Compound, Symmetry, Method, Remark, Result, measured
P3Rb2Rh4, I4/mmm, DFT-r2SCAN, -, density 5.18 g cm⁻³; ΔE vs. competing phases 32 meV atom⁻¹; crystal binding energy relative to isolated atoms 4.44 eV/atom; electronic density of states at the Fermi level N(EF) 0.58 per eV per atom, -
Hg2(CN)Cl, P4mm, r²SCAN+rVV10, without LO-TO splitting, highest Γ-point phonon frequency 2264 1/cm, -
cubic O3SrTi, -, DFT-HSE06, -, calculated band-gap energy 3.34 eV, band gap 3.3 eV (perovskite)
Cl3GeK, P2_1/m, r²SCAN+rVV10, -, formation energy per atom -1.54 eV/atom, -
Bi2Pt, Fm-3m, DFT-r2SCAN, -, ρ(300 K) 11.8 μΩ-cm, "Bi2Pt (Pa-3): resistivity 40 μΩ cm (single crystal, 300 K, dc transport in the)"
CuLiPt2, P2/m, DFT-r2SCAN, -, calculated band-gap energy 0.00 eV, -
CuScZn2, Fm-3m, DFT-r2SCAN, -, mean atomic volume 14.9 Å^3/atom, -
ScMgPd, P-62m, DFT-r2SCAN, -, formation energy per atom -0.61 eV/atom, -
rhombohedral GeSe, -, DFT-r2SCAN, -, hole effective mass in the heaviest direction 0.20 m0; splitting between the top two valence bands at the VBM 2.45 eV; minimum energy separation to the next conduction band for states near the CBM 0.58 eV; smallest separation ΔE_min to the next band for near-edge hole states 2.33 eV, -
CaNPt, P4/mmm, r²SCAN+rVV10, -, magnetic moment 0.00 μ_B/atom, -
BBr3O7Pb7, C2/c, DFT-HSE06, -, calculated band-gap energy 2.81 eV, -
CaRu2As2, I4/mmm, DFT-r2SCAN, -, r2SCAN resistivity of a square wire of width 8 nm at room temperature 31.6 μΩ-cm, -